Q: What does PBEsol give for MnTe in P6_3/mmc (at 6 GPa)?
A: The ⟨v_F⟩ is 2.452 10⁵ m/s and the highest spin moment of any atom is 2.843 Bohr magnetons.
When MnTe (P63/mmc) is measured, the ordered moment is 4.62 μB (for Mn, at 2 K, by neutron diffraction, on a single crystal).